Calculated properties

MnSn2 (I4/mcm) by PBE+D3 => formation enthalpy -0.05 eV atom⁻¹ [experiment: formation enthalpy -27.4 kJ/mol (tetragonal, 298 K)]
PtSe2 (P-3m1) by DFT (PBEsol) => volume 19.9 Å³/atom [experiment: volume 20.18 Å³/atom (diffraction)]
skutterudite IrSb₃ by r2SCAN meta-GGA => calculated smallest direct band-gap energy Eg,dir 0.36 eV
NaAlGe (P4/nmm) by revPBE => formation enthalpy -0.19 eV atom⁻¹
BaMn₂P₂ (I4/mmm) by BEEF-vdW => isotropic shear modulus 35.6 GPa, aggregate Young's modulus 86.4 GPa, effective isotropic Poisson ratio 0.211, C11 114 GPa, C12 14.5 GPa, C13 27.4 GPa
BGO (Bi₄Ge₃O₁₂) by r2SCAN+D3 => a-axis length 10.483 angstrom [experiment: a = 10.527 Å (eulytite type)]
fcc Ni by r2SCAN+D3 => bulk modulus B0 229 GPa [experiment: bulk modulus 186 GPa (fcc)]
tetragonal SrC2 (I4/mmm) by r2SCAN meta-GGA => volume 19.1 Å³/atom [experiment: volume 19.09 Å³/atom (diffraction)]
pseudobrookite MgTi₂O₅ by BEEF-vdW, with its ensemble's spread => formation enthalpy -3.02 eV atom⁻¹ [experiment: formation enthalpy -2509 kJ/mol (298 K, NIST-JANAF thermochemical tables)]
Heusler Ni2TiGa (Fm-3m) by DFT (PBE) => a-axis length 5.894 angstrom [experiment: a = 5.88 Å (diffraction)]
CuHg(SeO3)2 (P21/c) by DFT (PBE) (remark: it relaxed far from the starting structure) => volume 17.9 Å³/atom [experiment: volume 14.51 Å³/atom (293 K, diffraction)]
tetragonal MgH₂ by MACE-MPA-0 (a learned potential that was trained on PBE), at its own relaxed structure and not DFT's => volume 10.1 Å³/atom [experiment: volume 10.27 Å³/atom (diffraction)]
NASICON-type RbTi₂(PO₄)₃ by HSE06+D3, Reuss's bound, as under hydrostatic pressure => bulk modulus B0 130 GPa [experiment: bulk modulus 104 GPa (R-3c, single crystal, high-pressure single-crystal XRD)]
B20 FeGe by DFT (PBE) => formation enthalpy -0.09 eV atom⁻¹
tetragonal Mo₅Si₃ (I4/mcm) by PET-OMat (a learned potential that was trained on PBE), at its own relaxed structure and not DFT's => volume 14.4 Å³/atom [experiment: volume 14.17 Å³/atom (diffraction)]
Na₂Ti₂Sb₂O (I4/mmm) by r2SCAN+rVV10 => formation enthalpy -1.26 eV atom⁻¹
Si₂ON₂ (Cmc2₁) by r2SCANh => a-axis length 8.868 angstrom, cell length b 5.492 angstrom, c 4.848 angstrom [experiment: a = 8.843, b = 5.473, c = 4.835 Å (diffraction, on the paper's own axes)]
TlTaS₃ (Pnma) by r2SCAN, corrected for spin-orbit coupling => formation enthalpy -0.93 eV atom⁻¹
CaC₂ (I4/mmm) by r2SCANh => calculated energy band gap 2.43 eV
rock-salt NaF (Fm-3m) by LAK => longitudinal acoustic velocity (vL) 6.17 km/s, transverse speed of sound 3.53 km/s, Debye temperature 507 K [experiment: longitudinal speed of sound 5.666 km/s (isotropic speed), transverse speed of sound 3.33 km/s (isotropic speed), Debye temperature 491.5 K (from elastic constants, ultrasonic elastic constants at low temperature)]
Ba₃P₃O₁₀Cl (Pca2₁) by DFT (PBE) => formation enthalpy -2.70 eV atom⁻¹
Th2S3 (Pnma) by DFT (PBE) => volume 23.3 Å³/atom [experiment: volume 23.61 Å³/atom (diffraction)]
CuAu-type NbIr by AM05 => bulk modulus B0 285 GPa [experiment: bulk modulus 301 GPa (CuAu type)]
hexagonal perovskite Ba₃MgSb₂O₉ by HSEsol => formation enthalpy -2.44 eV atom⁻¹
triclinic CuWO4 (P-1) by r2SCAN+U => local spin moment on Cu 0.73 Bohr magnetons [experiment: ordered moment 0.67 μB (for Cu)]
calomel (HgCl), structure from r2SCAN with the rVV10 vdW correction by RPA => formation enthalpy -0.67 eV atom⁻¹ [experiment: formation enthalpy -265.4 kJ/mol for Hg2Cl2, or -0.6877 eV/atom (calomel, 298.15 K)]
epsilon-FeSi (P213) by HSEsol => calculated energy band gap 0.29 eV [experiment: band gap 0.06 eV (electrical transport)]
L12 TaRh₃ (Pm3̄m) by OFR2 => volume 14.3 Å³/atom [experiment: volume 14.38 Å³/atom (diffraction)]
Ba2YCu4O8 (Cmmm) by revPBE+D3, Reuss's bound, as under hydrostatic pressure => bulk modulus B0 104 GPa [experiment: bulk modulus 106 GPa (Birch equation fit to low-pressure data, with B'=39, neutron diffraction under pressure)]
K₃Cr₂P₃S₁₂ (P2₁/c) by revTPSS (remark: it relaxed far from the starting structure) => volume 28.6 Å³/atom [experiment: volume 25.68 Å³/atom (diffraction)]
tetragonal PdS by vdW-DF3-opt2 => a-axis length 6.463 angstrom, c 6.635 angstrom [experiment: a = 6.43, c = 6.63 Å (tetragonal)]
rutile GeO2 (P42/mnm) by HSE06 hybrid DFT => calculated smallest direct band-gap energy Eg,dir 3.82 eV [experiment: band gap 4.68 eV (rutile, 10 K, optical absorption)]